| compound | space group | case | method | remark | top optical phonon [cm⁻¹] | lab value |
|---|---|---|---|---|---|---|
| Cs2MgH4 | I4/mmm | - | DFT (PBEsol) | without LO-TO splitting | 1029 | - |
| Cu2Ge4Sb5As | Cm | - | DFT (r2SCAN) | without LO-TO splitting | 248 | - |
| chalcopyrite copper indium sulfide | - | at 4.5 GPa | DFT (r2SCAN) | without LO-TO splitting | 347 | CuInS2 (I-42d) at ambient pressure: highest zone-centre phonon 328 cm⁻¹ (infrared spectroscopy) |
| WPt2SSe5 | P3m1 | - | r2SCAN+rVV10 | without LO-TO splitting | 330 | - |